La2FeAlO6 in R-3, -1.5% uniaxial strain along [0001] | SevenNet-0 (machine-learned potential) | energy relative to the unstrained cell: 1.952 meV/atom | uniaxial stress, positive in tension: -3.539 GPa
MnFe2Pd4Pt5 in #25 | SevenNet-l3i5 (machine-learned potential) | energy of formation: -0.20 eV/atom
cadmium oxide in #129 | PBE+D3(BJ) (remark: doubtful) | mean distance to the nearest neighbour: 2.259 Å | mean distance from the Cd site to its 4 nearest neighbours: 2.259 Å
Pt2SSeTe2 in #6, +2% biaxial (001) strain at constant perpendicular cell length | r2SCAN+rVV10 | calculated band gap: 0.00 eV
fcc iridium in #225 | AM05 | density of states within about 0.2 eV of the Fermi level: 0.915 states/eV per atom | mean Fermi velocity: 7.875 10⁵ m/s
InGaAl2Se6 in #164, (10-10)-plane biaxial strain: -1.5% | PBE+D3(BJ) | volume: 23.2 Å³/atom
rock-salt tin selenide | GGA-PBEsol | lattice constant a: 5.952 Å | density: 6.228 g/cm³ | mean distance to the nearest neighbour: 2.976 Å; vs lab value: a = 6.02 Å (cF8); SnSe (Pnma): density = 6.18 g/cm³ (theoretical (fully dense) density)
tetragonal silicon disulfide | GLLB-SC | mean electron mass: 0.51 m_e
Ti4CN3 in Cmmm, +1.6% biaxial strain in the (010) plane | PET-OMat-S (machine-learned potential) | volume: 10.0 Å³/atom
ordered In0.5Ga0.5Sb in #216 | DFT-LDA | energy of formation: -0.11 eV/atom
CdSnS2 in #99 | DFT-LDA | volume: 22.4 Å³/atom
CoPtPdNi in #47 | PET-OMat-S (machine-learned potential) | shear modulus (Hill average): 85.67 GPa | Young's modulus (Hill average): 221.1 GPa | Poisson's ratio (Hill average): 0.290 | longitudinal speed of sound in a polycrystal: 4.707 km/s | transverse speed of sound in a polycrystal: 2.559 km/s | elastic Debye temperature: 358.7 K
lead sulfide in #225, constrained to the PbSe lattice | GGA-PBEsol | bulk modulus: 38 GPa; vs lab value: unstrained PbS (galena, Fm-3m): bulk modulus = 59.3 GPa
Ta5C2N3 in R-3m, at 8 GPa | DFT-LDA | density of states within about 0.2 eV of the Fermi level: 0.360 states/eV per atom
HfGeZr2S8 in #21 | GGA-PBE | mean electron mass: 0.49 m_e
Na4VSiF12 in R-3m | optB86b-vdW | net moment: 0.06 μB/atom
MgAg2 in Immm | r²SCAN (remark: doubtful: it includes the strain energy of another functional's geometry) | energy of formation: -0.15 eV/atom
HgZn5Se6 in #6, +2% biaxial (001) strain at constant perpendicular cell length | mBJ | hole mass (harmonic mean over directions): 0.455 m_e
BiGe2InTe5 in #156 | GGA-PBE | calculated smallest direct gap: 0.638 eV
ordered Ta0.5Nb0.5Ru3 in #123, +1.2% [001]/[110] shear strain | PET-OMAD-S (machine-learned potential) | energy relative to the unstrained cell: 1.050 meV/atom | shear stress: 1.951 GPa
BaCaCr2O6 in #123, spin-restricted | GGA-PBEsol | lattice constant a: 3.791 Å | lattice constant c: 7.571 Å | density: 5.760 g/cm³ | mean distance to the nearest neighbour: 2.028 Å
Ti3CN2 in #164, (0001)-plane biaxial strain: +1.5% | r²SCAN | density of states within about 0.2 eV of the Fermi level: 0.387 states/eV per atom | energy relative to the unstrained cell: 8.148 meV/atom | mean in-plane stress, positive in tension: 8.830 GPa
TiSiC2 in #186 | DFT-LDA | volume: 11.4 Å³/atom
WMoSSe3 in Pmn21, -1% biaxial strain in the (010) plane | PBE+D3(BJ) | calculated smallest direct gap: 0.916 eV
bismuth triiodide in #12 | PBE+D3(BJ) | volume: 42.6 Å³/atom; vs lab value: BiI3 (R-3): volume = 42.23 Å³/atom (diffraction)
molybdenum disulfide, free-standing 2D crystal, uniaxial Δa/a_0 = +3% at fixed transverse dimensions, with a the shortest lattice vector | HSE | electron affinity: 4.26 eV
In3AlP2As2 in Cm, +1% biaxial strain in the (001) plane | PET-OMat-S (machine-learned potential) | energy relative to the unstrained cell: 1.637 meV/atom | mean in-plane stress, positive in tension: 0.988 GPa
Nb2Zr3O10 in #166, under 2 GPa | GGA-PBEsol | volume: 10.5 Å³/atom
In2Ga3Al3N8 in Pm, -3% biaxial strain in the (001) plane, other dimensions held | HSE06@PBE | calculated band gap: 2.25 eV
bcc tantalum | GGA-PBE | density of states within about 0.2 eV of the Fermi level: 1.348 states/eV per atom | mean Fermi velocity: 5.880 10⁵ m/s
Ba3TiO5 in #140, under 16 GPa | GGA-PBE | lattice constant a: 6.965 Å | lattice constant c: 11.55 Å | density: 6.397 g/cm³ | mean distance to the nearest neighbour: 2.173 Å | shortest distance from Ba to its first shell of neighbours: 2.560 Å | longest distance from Ba to its first shell of neighbours: 2.889 Å
Ge3Si11 in #44, uniaxially strained by +3% along [100] | GGA-PBEsol | energy relative to the unstrained cell: 8.329 meV/atom | uniaxial stress, positive in tension: 4.292 GPa